{"formula": "Li₂O₂", "sg": "Pnma, orthorhombic", "xc": "HSE06", "calculated band gap [eV]": 4.30, "experiment": "Li2O2 (P63/mmc): optical gap = 3.0 eV (powder, 295 K, UV/Vis diffuse reflectance)"}
{"formula": "CaZrS₃O₁₂", "sg": "R3c, rhombohedral", "xc": "HSE06", "calculated band gap [eV]": 5.91}